DFT results

At the MACE-MPA-0 (machine-learned potential) level, MoTe$_{2}$ [P6$_{3}$mc] (remark: doubtful: it includes the strain energy of another functional's geometry) shows a formation energy per atom of -0.15 eV/atom. As measured, MoTe2 (P21/m) has a formation enthalpy of -84 kJ/mol (powder, 298.15 K, quoted from O'Hare and Hope).
At the HSE06+D3(BJ) level, monoclinic C5H5ClIAs [#11] (3 GPa) (remark: doubtful) shows a conduction-band effective mass of 1.29 m_e.
According to PET-OMat-S (machine-learned potential), Ga5N2PAs2 [R3m] (-1.6% biaxial strain in the (0001) plane) has a total energy per atom referenced to zero strain of 4.736 meV/atom and an average in-plane stress (tensile positive) of -2.684 GPa.
According to r2SCAN, delafossite ScCuO$_{2}$ [R$\bar{3}$m] has a cell volume per atom of 12.7 A^3/atom. In experiments on it, the volume is 12.75 Å³/atom (diffraction).
At the rVV10 level, fcc Ar [Fm$\bar{3}$m] shows a cell volume per atom of 34.5 A^3/atom.
According to HSE06+D3(BJ), HfGeSeTe$_{3}$ [Cmc2$_{1}$] (under 2 GPa) has a calculated band-gap energy of 0.69 eV.
At the HSE06 level, Tl$_{3}$AgNa$_{2}$S$_{6}$ [C2/m] (+2.25% (001) biaxial strain) shows a longest Na bond length in the first coordination shell of 2.988 Å and a lattice strain Δd/d$_{0}$ of the (001) planes of -1.524 %.
According to GFN1-xTB (tight binding), In$_{6}$P$_{4}$AsSb [P3m1] (-1% (0001) biaxial strain) has a cell volume per atom of 27.5 A^3/atom.
At the LC-ωPBE level, NiAs-type MgTe [P63/mmc] (-1% uniaxial strain along [11-20]) shows a calculated direct gap E$_{g}$,dir of 7.415 eV. Measurements on unstrained MgTe (F-43m) find a band gap of 3.6 eV.
At the r2SCAN level, CaCo2O3 [Cmmm] shows a crystal density of 4.750 g/cm^3, a ⟨d$_{NN}$⟩ of 2.019 Å, a lattice constant a of 3.877 Å, a unit-cell edge length b of 11.54 Å, a unit-cell edge length c of 3.219 Å and an average Co-site bond length (4 nearest neighbors) of 1.934 Å.
At the rev-vdW-DF2 level, PbCdSe2 [P63mc] (-4.5% uniaxial strain along [11-20], other dimensions held) shows a calculated direct gap E$_{g}$,dir of 1.083 eV.
At the PBEsol level, NbGaSr$_{2}$O$_{6}$ [I4/m] shows a calculated direct gap E$_{g}$,dir of 3.507 eV. Measurements on it find a band gap of 3.8 eV (powder, diffuse reflectance).
At the PBEsol level, W2NbAl5 [I4/mmm] (on the lattice of Ti2NbAl5) shows an elastic modulus C$_{33}$ of 232.6 GPa, an elastic modulus C$_{44}$ of 98.21 GPa and a ν$_{H}$ of 0.333.
At the MACE-MPA-0 (machine-learned potential) level, Bi$_{2}$Mg$_{4}$O [I4/mmm] shows a K$_{0}$ of 42 GPa.
According to PBEsol, CrNb$_{3}$N$_{4}$ [R$\bar{3}$m] (keeping the Hf$_{3}$CrN$_{4}$ lattice) has a DOS spin polarization near E$_{F}$ of 7.37 %.
According to mBEEF, MgHfPtZn [P42/mmc] (+3.6% biaxial strain in the (001) plane) (remark: doubtful) has a total energy per atom referenced to zero strain of 7.050 meV/atom.
At the PBEsol level, CrV2CN2 [Fmmm] (-1% biaxial strain in the (001) plane) shows a longest V bond length in the first coordination shell of 2.220 Å and a lattice strain Δd/d$_{0}$ of the (001) planes of 0.653 %.
At the vdW-DF2 level, Cr$_{2}$S$_{3}$Se [P3m1] (remark: doubtful: the gap is so narrow that the bands may be crossed or inverted) shows a calculated band-gap energy of 0.06 eV.
According to GLLB-SC, Mo$_{2}$W$_{2}$SeTe$_{7}$ [P3m1] (+2% [1$\bar{1}$00] uniaxial strain, lateral dimensions fixed) has a directionally averaged hole effective mass (harmonic mean) of 1.477 m_e.
At the PBEsol+DMFT level, hexagonal NiSrO$_{3}$ [P6$_{3}$/mmc] (under 9 GPa) shows a maximum long-time d-shell magnetic moment in the paramagnetic phase of 0.000 Bohr magnetons and a largest instantaneous d-shell magnetic moment of 1.173 Bohr magnetons.
At the r2SCAN level, Pb2LaBiO6 [C2/m] (on the lattice of Ba2LaBiO6) shows a ⟨d$_{NN}$⟩ of 2.249 Å and an average Pb-site bond length (5 nearest neighbors) of 2.624 Å.
According to HSE06, Hg$_{2}$SiTe$_{4}$ [I$\bar{4}$2m] has a cell volume per atom of 34.7 A^3/atom.
At the DD-RSH-CAM level, C$_{5}$H$_{4}$N$_{2}$O$_{2}$ [P2$_{1}$/m] (uniaxial [010] strain of -2%) shows a calculated band-gap energy of 6.51 eV.
According to PET-OMat-S (machine-learned potential), Ba6Mo2N6O [R-3] has an elastic modulus C$_{44}$ of 25.19 GPa, a ν$_{H}$ of 0.292, a longitudinal sound speed in the polycrystalline material of 4.059 km s⁻¹, a polycrystalline shear wave velocity of 2.198 km s⁻¹ and a Debye temperature from elastic constants of 256.8 K.